1. LaYFe2C4 [P1], 1 + 1 superlattice: r²SCAN mean density of states in a window of roughly ±0.4 eV centred on EF 0.399 states/eV per atom, spin polarization ratio near the Fermi energy -45.55 %, largest atomic spin magnetic moment 1.730 Bohr magnetons
2. GaCrVC [P3̄m1]: PBEsol+DMFT highest long-lived on-site d-electron moment in the paramagnetic (PM) phase 0.275 Bohr magnetons, largest instantaneous d-shell magnetic moment 1.932 Bohr magnetons, mass enhancement m*/m 1.264
3. AlCo₄Mn₂Ge [P4/mmm], SL with (m, n) = (1, 1): r²SCAN magnetization M 1.15 Bohr magnetons per atom
4. Cr₂B [I4/mcm]: BLYP calculated band gap 0.00 eV [measured: band gap 0 eV (tetragonal, metallic, no gap)]
5. LaCuZn2Si [Imm2]: SOGGA formation energy per atom -0.46 eV per atom
6. LaCsS₂ [R3̄m]: HSE06 calculated band gap 3.32 eV
7. NbSeS [P3m1], SL with (m, n) = (3, 3): vdW-DF3-opt1 mean density of states in a window of roughly ±0.4 eV centred on EF 0.730 states/eV per atom
8. cubic SrGeO₃: GGA-PBEsol spectral reflectance at 589 nm 14.20 %, n at 589 nm 2.179, k (589 nm) 0.229, n at 193 nm 2.488, k (193 nm) 0.562
9. InTlHf₂Sc₄ [P4/mmm], SL with (m, n) = (2, 2): v2-sregTM mean density of states in a window of roughly ±0.4 eV centred on EF 1.006 states/eV per atom
10. CrFe2Co [I-4m2]: vdW-DF2 (remark: doubtful: it includes the strain energy of another functional's geometry) formation energy per atom 0.14 eV per atom
11. Cu₃Pd [I4/mmm]: r²SCAN+SOC mean atomic volume 12.4 A^3/atom [measured: Cu3Pd (P4/mmm): volume 12.50 Å³/atom (diffraction)]
12. ordered KTa₀.₅Nb₀.₅O₃ [R3m], SL with (m, n) = (1, 1): EV93 calculated band gap 2.57 eV [measured: KTa0.5Nb0.5O3 (alloy): band gap 3.6 eV]
13. Ti3Pd [Pm-3n]: GGA-PBEsol mean density of states in a window of roughly ±0.4 eV centred on EF 1.316 states/eV per atom
14. Nb₂SiC [P6₃/mmc]: MACE-MPA-0 (machine-learned potential) formation energy per atom -0.59 eV per atom
15. Ni₂AsSe₂, ultrathin sheet, two monolayers stacked with a 180° twist, selenium above selenium: r²SCAN vacuum work function 5.36 eV
16. Ga₂PdLaSi [Imm2]: v2-sregTM calculated band gap 0.00 eV
17. Fe₃MnZr₂Hf₂ [P4mm], SL with (m, n) = (2, 2): MACE-MPA-0 (machine-learned potential) Debye temperature from elastic constants 353.5 K
18. HfTiWAl2Ga [Cm], 1 + 1 superlattice: HSE06 mean atomic volume 16.7 A^3/atom
19. CuCo₂ [I4/mmm]: SevenNet-0 (machine-learned potential) (remark: doubtful: it relaxed to a cell whose proportions differ from the given one's by over 8%) second-order elastic constant C44 79.16 GPa, highest Γ-point phonon frequency of the simulation cell 309.8 cm-1, VRH Poisson's ratio 0.387, isotropic aggregate VP 5.890 km s⁻¹, transverse elastic wave velocity in the polycrystal 2.529 km s⁻¹, Debye temperature from elastic constants 380.5 K
20. WB₄ [Immm]: GGA-PBEsol mean atomic volume 8.5 A^3/atom [measured: WB4 (P63/mmc): volume 7.42 Å³/atom (diffraction)]
21. FeNiGe2 [P6/mmm], 2 + 2 superlattice: optB86b-vdW (remark: doubtful: it includes the strain energy of another functional's geometry) formation energy per atom -0.20 eV per atom
22. InGaP2 [P-421m], 2 + 2 superlattice: GGA-PBEsol (remark: doubtful) average electron effective mass 0.30 mₑ [measured: InGaP2 (alloy, F-43m): electron mass 0.092 m_e (film, optically detected cyclotron resonance)]
23. Zn₂Sn₂Ge₂P₂BiAs [P1], SL with (m, n) = (2, 2): GGA-PBEsol formation energy per atom 0.04 eV per atom
24. CoFeTa₄ [I422]: MACE-MPA-0 (machine-learned potential) mean atomic volume 15.6 A^3/atom